- In2CO [R3m], (11-20) surface, 5.5 Å film: PBE γ_surf 0.94 J m⁻²
- epsilon-InSe [P-6m2], sheet, 1 layer: optB88-vdW me* 0.18 m0
- 3R-WS2 [R3m], sheet, 1 layer: LDA ionization potential (IP) 5.93 eV [experiment: WS2 (R3m): ionisation energy = 5.74 eV (film, 1 layer)]
- Cd₂Sn₃O₈ [C2/m, No. 12]: PBE polycrystalline shear modulus in the Voigt-Reuss-Hill approximation 34.96 GPa, Hill Young's modulus EH 94.20 GPa, Poisson's ratio (Voigt–Reuss–Hill average) 0.347, longitudinal sound velocity vl (polycrystalline) 4.858 km/s, transverse wave speed cT in a polycrystalline solid 2.349 km/s
- δ-GaSe, two-dimensional structure, thickness of 4 layers: PBE+D3(BJ) ⟨dNN⟩ 2.467 Å, thickness excluding van der Waals radii 28.70 Å, average spacing between adjacent layers 7.955 Å
- ScAlO3 [R-3]: rigid-ion Morse (force field) atomic volume 10.0 Å3/atom [experiment: ScAlO3 (Pnma): volume = 9.30 Å³/atom (293 K, diffraction)]
- MgSb₂O₆ [C2/m, No. 12]: MS2 (remark: doubtful: it includes the strain energy of another functional's geometry) formation enthalpy -1.79 eV per atom [experiment: MgSb2O6 (P42/mnm): formation enthalpy = -1733 kJ/mol (at 298 K, from the Gibbs energy and entropy)]
- ordered Sn₀.₅Si₀.₅O₂ [P4̄2₁m, No. 113]: PBEsol length of lattice vector a 4.473 Å, unit-cell parameter c 5.941 Å, D_calc 5.889 g/cm³, ⟨dNN⟩ 1.835 Å, minimum distance between any two atoms 1.796 Å
- YAuPb [F-43m], (110) surface, 9.5 Å film: PBEsol ⟨dNN⟩ 2.866 Å, z_max − z_min of the slab's atomic positions 7.743 Å, minimum distance between any two atoms 2.785 Å
- CdO [Fm3̄m, No. 225]: r²SCAN (remark: doubtful) electronic DOS in a window of about ±0.2 eV centered on the Fermi energy 0.016 states/eV per atom
- TiNbO4 [Cmmm], (100) surface, 13.2 Å film: PBEsol work function φ 4.82 eV
- ordered InP₀.₄As₀.₂Sb₀.₄ [Cm, No. 8]: r²SCAN+D3(BJ)-ATM (remark: doubtful: the gap is so narrow that the bands may be crossed or inverted) theoretical energy band gap 0.12 eV
- chalcopyrite ZnSnP₂ (110), t_film = 6.0 Å: PBEsol ⟨dNN⟩ 2.380 Å, z_max − z_min of the slab's atomic positions 4.420 Å, minimum distance between any two atoms 2.321 Å
- Bi4S3Te3, I substituting for S (3-fold site) in a sheet, 1 in 6: SevenNet-0 (machine-learned potential) ΔE_sub -0.59 eV
- M'-YTaO₄ (010) [P2/c, No. 13], t_film = 16.6 Å: PBE γ_surf 0.58 J m⁻²
- GeS2 [P3221]: PBEsol atomic volume 22.7 Å3/atom [experiment: GeS2 (I-42d): volume = 22.88 Å³/atom (diffraction)]
- ordered InP₀.₅Sb₀.₅ [P3m1, No. 156]: PET-MAD-S 1.6 (machine-learned potential) elastic modulus C44 19.15 GPa, Poisson's ratio (Voigt–Reuss–Hill average) 0.303, Vickers hardness (empirical model) 3.523 GPa, longitudinal sound velocity vl (polycrystalline) 3.960 km/s, transverse wave speed cT in a polycrystalline solid 2.104 km/s, elastic Debye temperature θD 225.0 K
- Ni₂Ge [P6₃/mmc, No. 194]: LDA electronic DOS in a window of about ±0.2 eV centered on the Fermi energy 0.599 states/eV per atom
- CdCuSe₂ [R3m, No. 160]: r²SCAN electronic DOS in a window of about ±0.4 eV centered on the Fermi energy 0.546 states/eV per atom
- LiScO2 [P41212], (001) surface, 4.9 Å film: rigid-ion Morse (force field) γ_surf 1.32 J m⁻²
- HfTi₂N₃ [I4/mmm, No. 139], neutral vacant titanium site (VTi), 30-atom supercell, elemental reference states: LDA (remark: doubtful: it includes the strain energy of another functional's geometry) defect formation enthalpy ΔHf 3.50 eV
- TiSiC₂ [P3m1, No. 156], neutral vacant titanium site (VTi) (site 1 of 3), 36-atom supercell, elemental reference states: MACE-MPA-0 (machine-learned potential) defect formation enthalpy ΔHf 6.13 eV
- ordered In₀.₂₅Ga₀.₇₅Se₀.₇₅S₀.₂₅ [P3m1, No. 156], antimony-for-selenium substitution (SbSe) (site 3 of 3), site fraction 1/12: PBE+D3 (remark: doubtful: the moment doesn't fit the electron count, so bands are partly filled on this k-mesh) total magnetic moment per cell 0.508 Bohr magnetons, maximum atom-resolved spin moment 0.144 Bohr magnetons
- L10 NiPt (110), t_film = 9.6 Å: PBE γ_surf 2.02 J m⁻²
- Sc₂Ge₂S₅, two-dimensional structure: HSE06 electron affinity 4.83 eV
- ordered Mg₀.₃₇₅Hg₀.₁₂₅Zn₀.₅S [R3m, No. 160]: PBEsol me* 0.17 m0
- tetragonal TlInTe₂, neutral indium antisite on the thallium site (InTl), calculated in a cell of 32 atoms: r²SCAN average outward breathing displacement of the defect's nearest neighbours -0.014 Å, max. displacement of host atoms 0.033 Å
- As2Se3 [R-3m], sheet, 2 layers: HSE06+D3(BJ) electron affinity 4.52 eV
- RuCo₂ (0001) [P3̄m1, No. 164], t_film = 6.1 Å: SevenNet-l3i5 (machine-learned potential) (remark: not the ground state) γ_surf 3.93 J m⁻²
- Ti₃Ag [Pm3̄m, No. 221]: r²SCAN formation enthalpy 0.12 eV per atom
- ordered InSe₀.₅S₀.₅ [P3m1, No. 156], two-dimensional structure, thickness of 3 layers: PBE+D3(BJ) cleavage energy 0.31 J m⁻²
- PtSn4 [Ccce], (001) surface, 9.6 Å film: rev-vdW-DF2 (remark: doubtful: it includes the strain energy of another functional's geometry) γ_surf 0.80 J m⁻²